First-principles data

compound, space group, system, measured, method, calculated VBM–CBM gap [eV]
ordered GaP0.25As0.75, P-4m2, -, "GaP0.25As0.75 (alloy, F-43m): band gap 1.72 eV (film, photoluminescence)", MN12-SX, 1.6
Cs4RbCuO2Te, P4/mmm, -, -, DD-r²SCANH+SOC, 3.1
Ag2In intermetallic, Fd-3m, -, -, HSE06, 0.0
ordered LuAl0.5Ga0.5WO6, P-3, -, -, HSE06, 5.0
Cs2Sb2STe3, P1, -, -, HSE06, 1.9
Sr2Li2HfSe5 (strontium lithium hafnium selenide), C2/m, "-1.5% (001) biaxial strain, out-of-plane dimension fixed", -, r2SCAN, 1.0
HfNi4Pt, F-43m, -, -, LDA, 0.0
YScV2O8, I-4, -, -, HSE06, 4.1
Nb4Li3 intermetallic, P6/mmm, -, -, HSE06, 0.0
ZnCdInPN4, Pc, -, -, AM05, 0.8
SrPbHf2O6 (strontium lead hafnium oxide), Imm2, under uniaxial strain of -2% in the [001] direction, -, HLE17, 4.1
ordered Sc3Ta0.5Nb0.5O, Fm-3m, -, -, HSE06, 0.0
Sr2AgMg intermetallic, P4/mmm, lattice parameters set to Sr2AgZn values, -, PBEsol, 0.0
Sr2As2O2S3, C2/m, -, -, r2SCAN, 1.4
SrKTlO2 (strontium potassium thallium oxide), C2/m, -, -, evGW0@r²SCAN, 3.2
3R-niobium(IV) selenide, R3m, under uniaxial strain of -1.5% in the [11-20] direction, "unstrained NbSe2 (P63/mmc): band gap 0 eV (a metal, no gap)", HSE12s, 0.0